Calculated properties

Experimentally, PtSe2 (P-3m1) has a volume of 20.18 Å³/atom (diffraction). According to r²SCAN+D4, rhombohedral platinum diselenide (PtSe$_2$) (space group R$\bar{3}$m, no. 166) has a volume of 22.8 Å³ per atom. At the DFT (r2SCAN) level, orthorhombic SrFe$_2$O$_4$ (space group Pca2$_1$, no. 29) shows a bulk modulus of 68 GPa. At the DFT (r2SCAN) level, orthorhombic SrCaPbZr$_3$O$_9$ (space group Pnma, no. 62) shows a calculated band gap of 3.67 eV. At the DFT (r2SCAN) level, a (112) slab of orthorhombic Na$_2$Li$_2$B$_2$O$_5$ (space group Cmcm, no. 63) shows a surface energy of 0.70 J/m². At the DFT (r2SCAN) level, Zn3HfTaN5 (space group P21) shows an energy of formation of -0.86 eV per atom. According to DD-r²SCANH with spin-orbit coupling, tetragonal TaVO$_5$ (space group P4/n, no. 85) has a calculated band gap of 3.98 eV. At the DFT (r2SCAN) level, CaDy16HfSe8S19 (space group Cm) (remark: 4f moments left out) shows a net moment of 0.00 μB per atom. Measurements on CdGeAs2 (I-42d) find a density of 5.612 g/cm³ (X-ray). According to r²SCAN+rVV10, orthorhombic cadmium germanium arsenide (CdGeAs$_2$) (space group Pna2$_1$, no. 33) has a density of 5.57 g/cm³, an energy above competing phases of 6 meV/atom and a cohesive energy of 3.00 eV/atom. According to phonons alone in r²SCAN, at 300 K, tetragonal ZnGa$_3$As$_4$ (space group I$\bar{4}$2m, no. 121) (spin-orbit: if heavy) has a phonon-limited resistivity at 300 K in r2SCAN, with any correction for spin-orbit coupling of 26.69 μΩ cm and a mean free path of electrons at 300 K in r2SCAN, with any correction for spin-orbit coupling of 9.6 nm. At the DFT (r2SCAN) level, triclinic ordered Ge$_{0.625}$Si$_{0.375}$S$_2$ (space group P1, no. 1) shows an electronic permittivity by r2SCAN of 4.87. According to DFT (r2SCAN), rhombohedral Ba$_2$SrPd$_2$ (space group R$\bar{3}$, no. 148) has an energy of formation of -0.52 eV per atom. According to DFT-PBEsol, cubic MgCuBe$_4$ (space group F$\bar{4}$3m, no. 216) has a resistivity at 300 K of 12.4 μΩ cm. According to DFT (r2SCAN), a (100) slab of cubic manganese telluride (MnTe) (space group Pm$\bar{3}$m, no. 221) (remark: perhaps lowered by a distortion) has a surface energy of 0.00 J/m². According to DFT (r2SCAN), monoclinic Ca$_2$BiScGe$_2$O$_9$ (space group P2$_1$/c, no. 14) has a net moment of 0.00 μB per atom. At the r²SCAN+U level, monoclinic Sr$_3$CuO$_5$ (space group P2/m, no. 10) shows a net moment of 0.00 μB per atom. According to DFT (r2SCAN), a (112) slab of triclinic BaW$_6$Br$_3$Cl$_{11}$ (space group P1, no. 1) has a surface energy of 0.19 J/m². At the DFT (r2SCAN) level, Fe5TiO8 (space group R-3m) shows a shear modulus of 61 GPa and a Young's modulus of 164 GPa. At the HSE06, on the structure from r²SCAN+rVV10 level, cubic scandium antimonide (ScSb) (space group F$\bar{4}$3m, no. 216) shows an electronic permittivity in HSE06 of 7.73. At the DFT (r2SCAN) level, cubic PtGaAl (space group F$\bar{4}$3m, no. 216) shows a shear modulus of 32 GPa and a Young's modulus of 90 GPa. According to hybrid DFT (HSE06), tetragonal MgGa$_2$SiN$_4$ (space group I$\bar{4}$2m, no. 121) has a calculated band gap of 4.19 eV. According to DFT (r2SCAN), tetragonal CoNiBe$_2$ (space group P4/mmm, no. 123) has a volume of 8.6 Å³ per atom. According to Boltzmann equation in r²SCAN+U, with O's mass set to 4, rock-salt nickel oxide (temperature: 300, mass of: O, mass: 4.0) (remark: without scattering by spins) has a lattice thermal conductivity along b at 300 K by the Boltzmann equation in r2SCAN+U, with one element's mass changed of 88.31 W/(m K) and a lattice thermal conductivity along c at 300 K by the Boltzmann equation in r2SCAN+U, with one element's mass changed of 88.31 W/(m K). Measurements on Mg3N2 (cubic, Ia-3) find a formation enthalpy of -461 kJ/mol, or -0.956 eV/atom. At the DFT (r2SCAN) level, rhombohedral magnesium nitride (Mg$_3$N$_2$) (space group R$\bar{3}$c, no. 167) shows an energy of formation of -0.87 eV per atom. According to DFT (r2SCAN), Zr10Al9C16 (space group P63mc) has a volume of 12.3 Å³ per atom.